First-principles data

Formula; Space group; System; expt.; Theory; Result
orthorhombic Y2Pt4Al3Sn; C222; substitutional Ir impurity at the Pt site (site 1 of 3), 1 in 12; -; PBEsol; "lattice constant a 5.882 Å; lattice constant b 5.906 Å; lattice constant c 10.71 Å; mean distance from the doped site to its 4 nearest neighbours 2.466 Å; change in volume per atom -0.195 %"
monoclinic RbAg3S2; C2/m; -; a = 16.13, b = 4.306, c = 8.77 Å (Guinier powder X-ray diffraction, on the paper's own axes); PBEsol; "lattice constant a 15.76 Å; lattice constant b 4.229 Å; lattice constant c 8.738 Å"
orthorhombic Zr2Co2Sn; Cmmm; -; -; r²SCAN; "lattice constant a 3.961 Å; lattice constant b 13.46 Å; lattice constant c 3.269 Å; density 7.986 g/cm³; mean distance to the nearest neighbour 2.583 Å; shortest distance between two atoms 2.553 Å"
rhombohedral Pt2PdSi4; R-3m; -; -; r²SCAN; "lattice constant a 3.854 Å; lattice constant c 25.98 Å; density 9.077 g/cm³; mean distance to the nearest neighbour 2.483 Å; shortest distance between two atoms 2.402 Å"
orthorhombic Cd2SSe; Pmmn; -; -; r²SCAN; "lattice constant a 3.933 Å; lattice constant b 5.578 Å; lattice constant c 7.882 Å; density 6.450 g/cm³; mean distance to the nearest neighbour 2.742 Å; shortest distance between two atoms 2.716 Å"
thortveitite-type lutetium pyrosilicate; -; substitutional Nb impurity at the Si site, 1 in 6; -; HSE06; "lattice constant a 6.735 Å; lattice constant b 8.978 Å; lattice constant c 4.845 Å; mean distance from the doped site to its 4 nearest neighbours 1.911 Å; change in volume per atom 3.201 %"
Sr3Au4Al2; C2/m; -; -; r²SCAN; "lattice constant a 11.67 Å; lattice constant b 4.597 Å; lattice constant c 9.043 Å"
cubic tetracobalt nitride; Pm-3m; substitutional Mg impurity at the Co site (12-fold site), 6.25% Mg; -; PBEsol; "lattice constant a 3.691 Å; mean distance from the doped site to its 12 nearest neighbours 2.708 Å; change in volume per atom 1.752 %"
monoclinic GaAl3N2As2; Pm; -; -; r²SCAN; "lattice constant a 5.752 Å; lattice constant b 3.564 Å; lattice constant c 6.165 Å"
rhombohedral Rh3Ga4; R-3m; substitutional Ir impurity at the Rh site (14-fold site), 1 in 12; -; r²SCAN; "lattice constant a 4.207 Å; lattice constant c 20.31 Å; mean distance from the doped site to its 14 nearest neighbours 2.757 Å; change in volume per atom 0.150 %"
tetragonal BaGd2PdO5; P4/mbm; substitutional Ca impurity at the Ba site, 1 in 4; -; PBEsol; "lattice constant a 6.535 Å; lattice constant c 5.830 Å; mean distance from the doped site to its 14 nearest neighbours 2.998 Å; change in volume per atom -0.624 %"
tetragonal MgFeIr2; P4/mmm; substitutional Mn impurity at the Fe site, 1 in 8; -; PBEsol; "lattice constant a 2.742 Å; lattice constant c 7.340 Å; mean distance from the doped site to its 12 nearest neighbours 2.606 Å; change in volume per atom 0.024 %"
monoclinic Zr2Ti5NiSi8; Pm; -; -; r²SCAN; "lattice constant a 6.476 Å; lattice constant b 3.670 Å; lattice constant c 10.20 Å"
ZrTaCo4; F-43m; Hf substituting for Zr, 1 in 4; -; r²SCAN; "lattice constant a 6.838 Å; mean distance from the doped site to its 16 nearest neighbours 2.859 Å; change in volume per atom -0.318 %"
beta-zinc diphosphide; -; substitutional Au impurity at the Zn site (site 2 of 2), 1 in 16; -; r²SCAN; "lattice constant a 8.876 Å; lattice constant b 7.275 Å; lattice constant c 7.471 Å; mean distance from the doped site to its 4 nearest neighbours 2.425 Å; change in volume per atom 0.126 %"
monoclinic SrIrZnO5; C2/c; substitutional Cu impurity at the Zn site, 1 in 4; -; r²SCAN; "lattice constant a 6.517 Å; lattice constant b 9.400 Å; lattice constant c 7.256 Å; mean distance from the doped site to its 4 nearest neighbours 1.908 Å; change in volume per atom -1.452 %"
orthorhombic Ti2TaP; Cmcm; -; -; r²SCAN; "lattice constant a 3.405 Å; lattice constant b 9.404 Å; lattice constant c 7.713 Å; density 8.275 g/cm³; mean distance to the nearest neighbour 2.518 Å; mean distance from Ta to its 15 nearest neighbours 2.997 Å"
tetragonal La2Zn7Ga; P-4m2; -; -; r²SCAN; "lattice constant a 4.344 Å; lattice constant c 10.27 Å"
rhombohedral Na2ScAgF6; R3; substitutional O impurity at the F site (4-fold site), 1 in 24; -; HSE06; "lattice constant a 5.766 Å; lattice constant c 15.30 Å; mean distance from the doped site to its 4 nearest neighbours 2.245 Å; change in volume per atom -0.399 %"
rhombohedral Sc3InC; R-3m; substitutional Al impurity at the In site, 1 in 7; -; r²SCAN; "lattice constant a 6.416 Å; lattice constant c 7.859 Å; mean distance from the doped site to its 12 nearest neighbours 3.192 Å; change in volume per atom -0.376 %"
tetragonal Y2ScAlN4; I-4; substitutional O impurity at the N site, 25% O; -; r²SCAN; "lattice constant a 5.022 Å; lattice constant c 9.494 Å; mean distance from the doped site to its 4 nearest neighbours 2.181 Å; change in volume per atom -0.441 %"
CdHg6SeTe6; Imm2; Ga substituting for Hg (site 1 of 3), 1 in 12; -; r²SCAN; "lattice constant a 4.574 Å; lattice constant b 32.46 Å; lattice constant c 6.495 Å; mean distance from the doped site to its 4 nearest neighbours 2.681 Å; change in volume per atom -0.241 %"
rhombohedral SrAu4CuGa2; R-3m; -; -; r²SCAN; "lattice constant a 4.402 Å; lattice constant c 27.97 Å"
tetragonal Y4SiAs2Se; I-4m2; substitutional Bi impurity at the Se site, 1 in 8; -; r²SCAN; "lattice constant a 5.837 Å; lattice constant c 11.68 Å; mean distance from the doped site to its 6 nearest neighbours 3.001 Å; change in volume per atom 0.997 %"
Zr2InSn; P4/mmm; -; -; r²SCAN; "lattice constant a 4.488 Å; lattice constant c 4.380 Å"
tetragonal Mg4CuO5; I4/mmm; substitutional Li impurity at the Cu site, 1 in 5; -; r²SCAN; "lattice constant a 2.978 Å; lattice constant c 20.83 Å; mean distance from the doped site to its 6 nearest neighbours 2.151 Å; change in volume per atom -0.633 %"
monoclinic MgBe2S3; Cc; -; -; r²SCAN; "lattice constant a 6.265 Å; lattice constant b 10.97 Å; lattice constant c 6.206 Å"
CuZn15; P-6m2; Sn substituting for Zn (site 1 of 5), 1 in 45; -; r²SCAN; "lattice constant a 5.350 Å; lattice constant c 9.153 Å; mean distance from the doped site to its 12 nearest neighbours 2.850 Å; change in volume per atom 2.715 %"
monoclinic tungsten diarsenide; C2/m; substitutional Sb impurity at the As site (8-fold site), 1 in 24; -; r²SCAN; "lattice constant a 9.122 Å; lattice constant b 3.362 Å; lattice constant c 7.737 Å; mean distance from the doped site to its 8 nearest neighbours 2.859 Å; change in volume per atom 1.050 %"
monoclinic Cd2Zn2Se3Te; Pm; substitutional I impurity at the Se site (site 5 of 6), 1 in 12; -; r²SCAN; "lattice constant a 7.400 Å; lattice constant b 4.274 Å; lattice constant c 14.13 Å; mean distance from the doped site to its 4 nearest neighbours 2.976 Å; change in volume per atom 2.934 %"
cubic magnesium germanide; -; substitutional Hf impurity at the Mg site, 1 in 16; -; r²SCAN; "lattice constant a 6.369 Å; mean distance from the doped site to its 4 nearest neighbours 2.729 Å; change in volume per atom 0.164 %"
monoclinic Ba3In4Ge2; C2/m; -; -; PBEsol; "lattice constant a 12.34 Å; lattice constant b 4.757 Å; lattice constant c 9.653 Å"